Na6Cu9P8O32 in P-1
functional: r²SCAN+U
volume per atom: 11 A^3/atom
experimental value: volume 11.40 Å³/atom (diffraction)

L21 GaNbCo2
functional: r²SCAN+rVV10
volume per atom: 13 A^3/atom
experimental value: volume 13.17 Å³/atom (diffraction)

Bi4Sc5Se in R-3m
functional: r²SCAN
volume per atom: 26 A^3/atom

CoSc2 in I4/mcm
functional: r²SCAN
volume per atom: 19 A^3/atom
experimental value: volume 19.04 Å³/atom (diffraction)